First-principles data

| Crystal | Symmetry | System | Method | Volume per atom [Å3/atom] | measured |
|---|---|---|---|---|---|
| CV2 | Pbcn | at 10 GPa | PBEsol | 10.3 | CV2 (Pbcn) at ambient pressure: volume 10.99 Å³/atom (diffraction) |